First-principles data

At the GGA-PBEsol level, monoclinic ordered InP0.25Sb0.75 [No. 8] shows a mean atomic volume of 32.1 Å^3/atom.
According to PET-OMAD-S (machine-learned potential), ilmenite-type lithium niobate has a mean atomic volume of 11.0 Å^3/atom. Experimentally, it has a volume of 11.26 Å³/atom (diffraction).